Al2 Ga2 N1 P3 in R3m, No. 160 by r2SCAN -> lattice constant a 3.682 Å, lattice constant c 36.16 Å, density 3.525 g/cm³, mean distance to the nearest neighbour 2.182 Å, shortest distance between two atoms 1.890 Å
LuNi4Cd in F-43m by r2SCAN -> lattice constant a 6.898 Å
ordered Hf₀.₂Ti₀.₈Se₁.₆Te₀.₄ in P3̄m1, No. 164, substitutional Al on the Ti site (Al_Ti) (site 1 of 2), 1/12 substitution by r2SCAN+D3(BJ) -> lattice constant a 3.623 Å, lattice constant c 30.58 Å, mean distance from the doped site to its 6 nearest neighbours 2.550 Å, change in volume per atom -0.422 %
P1 Te2 Ti2 in R3̄m, No. 166 by r2SCAN+D3(BJ) -> lattice constant a 3.627 Å, lattice constant c 28.75 Å, density 5.810 g/cm³, mean distance to the nearest neighbour 2.591 Å, mean spacing of the layers 9.582 Å; vs measured: a = 3.639, c = 28.488 Å (3R-Ta2CS2 type, hexagonal setting, powder X-ray diffraction)
Co7 Ir1 in R3̄m, No. 166 by PBEsol -> lattice constant a 2.528 Å, lattice constant c 48.16 Å, density 11.30 g/cm³, mean distance to the nearest neighbour 2.450 Å, shortest distance between two atoms 2.433 Å
Co1 S2 Ti6 in P31m, No. 157 by r2SCAN -> lattice constant a 6.723 Å, lattice constant c 3.303 Å
ordered LaAs₀.₅Sb₀.₅ in R3̄m, No. 166 by r2SCAN -> lattice constant a 4.499 Å, lattice constant c 22.19 Å
Mg4Ta3TiN8 in R-3m by r2SCAN -> lattice constant a 6.079 Å, lattice constant c 15.36 Å
NiZnGeO4 in Cmcm by r2SCAN (remark: not the ground state) -> lattice constant a 5.589 Å, lattice constant b 8.759 Å, lattice constant c 6.145 Å
Cu1 Ge2 Sr2, film, in (010) orientation,, film thickness ~9 Å, plane indexed on the ordered lattice by PBEsol -> lattice constant a 11.04 Å, lattice constant b 11.40 Å, mean distance to the nearest neighbour 2.672 Å, height between the outermost atoms 6.950 Å
F1 O4 Rb1 S1 in P1̄, No. 2 by r2SCAN -> lattice constant a 5.502 Å, lattice constant b 5.556 Å, lattice constant c 7.538 Å
ordered InP₀.₅As₀.₂₅Sb₀.₂₅ in Cm, No. 8 by r2SCAN -> lattice constant a 28.33 Å, lattice constant b 4.324 Å, lattice constant c 7.499 Å
Bi1 Cu3 Se4 in Pmn2₁, No. 31, substitutional Zn on the Cu site (Zn_Cu) (site 1 of 2), 1/12 substitution by r2SCAN -> lattice constant a 8.055 Å, lattice constant b 6.929 Å, lattice constant c 6.755 Å, mean distance from the doped site to its 4 nearest neighbours 2.451 Å, change in volume per atom 0.988 %
Mo1 P2 in Cmc2₁, No. 36 by r2SCAN -> lattice constant a 3.162 Å, lattice constant b 11.20 Å, lattice constant c 5.000 Å; vs measured: a = 3.13, b = 11.12 Å (single crystal, single-crystal X-ray diffraction, on the paper's own axes)
Nb1 Pt3 in I4/mmm, No. 139, substitutional Pd on the Pt site (Pd_Pt) (site 1 of 2), with 3.7% palladium by r2SCAN -> lattice constant a 3.939 Å, lattice constant c 8.055 Å, mean distance from the doped site to its 12 nearest neighbours 2.803 Å, change in volume per atom -0.102 %
Nb1 S6 Se2 W3 in Imm2, No. 44, substitutional Sb on the Se site (Sb_Se), 1/4 substitution by r2SCAN+D3(BJ) -> lattice constant a 3.241 Å, lattice constant b 25.09 Å, lattice constant c 5.632 Å, mean distance from the doped site to its 3 nearest neighbours 2.775 Å, change in volume per atom 1.014 %